Computed values

When Sb2O2(SO4) (phase not stated) is measured, the density is 4.89 g/cm³ (298 K). r2SCAN+D4 gives Sb2O2(SO4) (space group P21212) a density ρ of 4.53 g/cm3 and an energy above the lowest-energy combination of other phases of -2 meV per atom.
DFT-PBEsol predicts that LuIr2Be2 (space group I4/mmm) (wavelength: 633, thickness: 10) has a CIELAB yellow-blue coordinate b* of 1, a C* (CIE L*C*h) of 3, a solar absorption efficiency of a flat surface of 40 %, a luminous transmittance in daylight (10 nm film) of 13 %, a hyperbolic window width ΔE of 0.00 eV and a difference in %R between polarizations (λ = 633 nm) of 3 points.
r2SCAN+rVV10 predicts that NaLi(N3)2 (space group C2/m) has a net spin moment of 0.00 μB per atom.
r2SCAN+rVV10, from the optical spectrum gives KTiNi5Te2 (space group P4/mmm) an intraband plasma frequency of 2.85 eV.
DFT-r2SCAN predicts that Hf2V3Os (space group R-3m) has a ΔE_f of -0.39 eV per atom.
DFT-r2SCAN gives CaGaSn (space group Pnma) a ΔE_f of -0.51 eV per atom.
When N2O5 (hexagonal, P63/mmc) is measured, the density is 2 g/cm³ (291 K). r2SCAN+rVV10 gives nitric anhydride (space group C2/c) a density ρ of 2.13 g/cm3, an energy above the lowest-energy combination of other phases of 17 meV per atom and a cohesion energy of 3.60 eV per atom.
r2SCAN+rVV10 predicts that Na2TiAs2 (space group Ibam) has a net spin moment of 0.00 μB per atom.
DFT-r2SCAN gives Ca3Ga3TaSi2O14 (space group P321) a ΔE_f of -2.91 eV per atom.
DFT-r2SCAN gives Li4CdB4 (space group P-3m1) a logarithmic average phonon frequency ω_log in r2SCAN of 43.0 meV, a London magnetic penetration depth of the defect-free crystal from r2SCAN of 53 nm, a clean-limit coherence length (r2SCAN) of 292 nm, a r2SCAN superconducting gap anisotropy on the Fermi surface of 209 %, a λ_ep⟨(ħω)²⟩ with the r²SCAN functional of 2095 meV² and a B_c(0 K) of 17 mT.
rev-vdW-DF2 gives hafnium tritelluride (space group C2/m) a ΔE_f of -0.60 eV per atom.
DFT-PBEsol gives Li3PdSi (space group R3m) a computed bandgap of 0.00 eV.
r2SCAN, from the optical spectrum predicts that rutile palladium(IV) oxide has an intraband plasma frequency of 3.09 eV.
r2SCAN+rVV10 predicts that sodium bisulfide (space group P4mm) has a cell volume per atom of 21.4 Å^3/atom.
DFT-r2SCAN predicts that Ru2Si (space group Pnma) has a net spin moment of 0.00 μB per atom.
DFT-r2SCAN predicts that ThPd2Si2 (space group I4/mmm) has a ΔE_f of -0.96 eV per atom.
Experimentally, NaSbF4 (P21/c) has a volume of 15.83 Å³/atom (diffraction). DFT-r2SCAN gives NaSbF4 (space group P2/c) a cell volume per atom of 17.6 Å^3/atom.
DFT-r2SCAN predicts that LiAu2 (space group Immm) has a ΔE_f of -0.40 eV per atom.
DFT-r2SCAN predicts that BaCu2O2 (space group Fmmm) has a density ρ of 6.62 g/cm3, an energy above the lowest-energy combination of other phases of 112 meV per atom and a cohesion energy of 4.48 eV per atom.
DFT-r2SCAN gives TiTcB4 (space group Immm) a density ρ of 6.19 g/cm3, an energy above the lowest-energy combination of other phases of 166 meV per atom, a cohesion energy of 6.56 eV per atom and a total density of states (TDOS) at E_F of 0.28 per eV per atom.
r2SCAN+rVV10 gives BaSbSe2I (space group Pnma) a ΔE_f of -1.22 eV per atom.
DFT-r2SCAN predicts that Zn3(BO3)As (space group R3c) has a ΔE_f of -1.37 eV per atom.
DFT-r2SCAN gives Ba2AuGa (space group R3m) a cell volume per atom of 41.4 Å^3/atom.
r2SCAN+D4 predicts that BiIBr2 (space group C2/m) has a smallest energy separation to the next band among states near the valence band maximum of 0.13 eV, a minimum eigenvalue of the hole effective-mass tensor of 0.50 m0, a splitting between the top two valence bands at the VBM of 0.18 eV and a limited electron DOS mass of 1.01 m0.